DFT results

According to r2SCAN, ordered SnSr0.5Ca0.5Ti2O6 (space group I4/mmm) has a calculated energy gap of 1.54 eV.

At the r2SCAN level, Y2AlBN4 (space group Cm) (at 7.5 GPa) shows a calculated Eg^dir of 2.574 eV.

According to PBE, ordered NiGa0.5Al0.5 (space group P4/mmm) (-2% equibiaxial strain in (110)) has a strain perpendicular to the (110) plane of 3.158 %.

At the PBEsol+U level, Li6HgO4 (space group P42/nmc) shows a CBM effective mass of 0.50 m₀.

At the PBE level, Tb10Ru3Fe3Ga4 (space group R3) shows a unit cell dimension a of 13.47 Å and a unit cell dimension c of 8.241 Å.

According to PBE, TaNbO5 (space group P21/m) has a calculated Eg^dir of 2.162 eV.

According to rev-vdW-DF2, TiGeO4 (space group P21/c) (-1.5% [100] uniaxial strain) has a strain energy per atom of 1.324 meV atom⁻¹ and a longitudinal stress in uniaxial tension (+) or compression (−) of -2.962 GPa.

At the MACE-MPA-0 (machine-learned potential) level, rock-salt InP (space group Fm-3m) shows a formation enthalpy of 0.00 eV/atom. Measurements on InP (F-43m) find a formation enthalpy of -75 kJ/mol (298 K, thermochemical tables).

At the MACE-MPA-0 (machine-learned potential) level, Co2Pt3PdNi2 (space group Pmm2) (-1% biaxial strain in the (100) plane) shows a cell volume per atom of 13.4 Å^3/atom.

According to mBJ, Zn2SSe (space group P3m1) (+2% biaxial strain in the (0001) plane, other dimensions held) has a CBM effective mass of 0.23 m₀.

At the r2SCAN level, Na4Tl2Cr2O7 (space group P2/c) shows a net magnetic moment μ of 0.27 Bohr magnetons per atom.

At the EAM (force field) level, Fe2Co2PtNi3 (space group P4mm) (-2% uniaxial strain along [001]) shows a cell volume per atom of 11.4 Å^3/atom.

According to PBE, Mg2FeCuSb2 (space group Pnma) has a formation enthalpy of -0.11 eV/atom.

At the LDA level, CaBe2As2 (space group P-3m1) shows a Voigt–Reuss–Hill shear modulus of 51.65 GPa, a Young's modulus (Voigt–Reuss–Hill average) of 127.5 GPa, a C11 of 172.8 GPa, a C12 of 34.66 GPa and a C13 of 37.73 GPa.

At the r2SCAN+D4 level, 15R-ZnS (space group R3m) shows a formation enthalpy of -1.04 eV/atom. When ZnS (phase not stated) is measured, the formation enthalpy is -48.5 kcal/mol (298 K).

At the PBE level, Y2CdSe4 (space group P3m1) (P = 1 GPa) shows a cell volume per atom of 33.3 Å^3/atom.

According to WC, Cd3Mg3SSe5 (space group P3m1) has a formation enthalpy of -0.92 eV/atom.

At the LDA level, CuCdSnO3 (space group P4mm) (remark: doubtful: it includes the strain energy of another functional's geometry) shows a formation enthalpy of -0.91 eV/atom.

According to LDA, SnGeSi4 (space group P3m1) (+1.5% [1-100] uniaxial strain) has a strain energy per atom of 2.130 meV atom⁻¹ and a longitudinal stress in uniaxial tension (+) or compression (−) of 2.072 GPa.

At the PBEsol level, ordered GaSb0.8As0.2 (space group R3m) shows a formation enthalpy of -0.14 eV/atom.

At the PBE+D3(BJ) level, a 2D slab of MgI2 (uniaxial strain of -1.6% in the sheet plane, transverse to the shortest primitive vector) shows an ionization potential (IP) of 6.25 eV.

At the PBEsol level, MnFePt6 (space group Fm-3m) (remark: not the ground state) shows a formation enthalpy of -0.26 eV/atom.

According to PBE, LiBiTi2O6 (space group Pmm2) has a cell volume per atom of 13.8 Å^3/atom.

At the PBE+D3(BJ) level, tetragonal BiOBr (+1.6% equibiaxial strain in (001)) shows a unit cell dimension a of 3.999 Å, a unit cell dimension c of 7.892 Å, a volumetric mass density of 8.022 g/cc, an average nearest-neighbor distance ⟨dNN⟩ of 2.637 Å, a minimum first-shell coordination distance d_min of Br of 3.204 Å and a longest Br–neighbour distance in the first coordination sphere of 3.999 Å. When unstrained BiOBr (tP6, P4/nmm) is measured, a = 3.93 Å. When unstrained BiOBr (tetragonal, P4/nmm) is measured, the density is 8.082 g/cm³ (288 K).